Calculated properties

Calcium replacing zinc (CaZn) in wurtzite zinc monoselenide (substituted fraction x = 1/24) was studied in r2SCAN, where its lattice constant a equals 4.030 Å, its lattice constant c equals 6.595 Å, its mean distance from the doped site to its 4 nearest neighbours equals 2.759 Å and its change in volume per atom equals 1.911 %.
The (110) surface of TiTaMoRh [F-43m] (11.1 Å film) was studied in HSE06 (remark: doubtful: it includes the strain energy of another functional's geometry), where its surface energy equals 2.89 J/m2.
Within r2SCAN+rVV10, Sb substituting for Ga in V2GaC [P63/mmc] (1 in 8) is found to have a substitution energy of 0.89 eV.
Within LAK, Yb6O6Se2S [P-31m] is found to have a volume of 16.3 Å³/atom.
the (010) Rb2ZrCl4Br2 surface [C2/m] (film 7.2 angstroms in thickness) was studied in HSE06, where its calculated band gap equals 4.62 eV. Experimentally, bulk Rb2ZrCl4Br2 (alloy, Fm-3m) has an optical gap of 3.78 eV (optical band gap).
Within DD-r2SCANH, CsY2Br7 [Cmmm] is found to have a calculated band gap of 5.26 eV.
NaCrSe2 [R3m] was studied in r2SCAN+SOC, where its net moment equals 0.75 μB/atom. Experiment gives NaCrSe2 (R-3m) a saturation moment per atom of 0.75 μB (single crystal, in a saturating field, 2 K, SQUID magnetometry).
La3GaO [C2/m] was studied in PBEsol (remark: without LO-TO splitting), where its top optical phonon equals 335 cm-1.
Within HSE06, the (010) surface of Ga3Al2As4Sb [Cm] (6.1 Å film) is found to have a calculated smallest direct gap of 1.163 eV.
Within MS0, plutonium(III) chloride [P63/m] (remark: doubtful) is found to have a density of states within about 0.2 eV of the Fermi level of 1.561 states/eV per atom and a spin polarisation near the Fermi level of 100 %.
A neutral Al-on-Ag antisite (site 1 of 3) in Ba2Ag4Ga3Al [C222] (30-atom cell, from the pure elements) was studied in r2SCAN+SOC (remark: doubtful: it includes the strain energy of another functional's geometry), where its defect formation energy equals -0.53 eV.
Within AM05, a neutral platinum vacancy (VPt) (site 3 of 4) in Nb2CrPt9 [P4/mmm] (24-atom simulation cell, with respect to the elemental phases) (remark: doubtful: it includes the strain energy of another functional's geometry) is found to have a defect formation energy of 2.42 eV.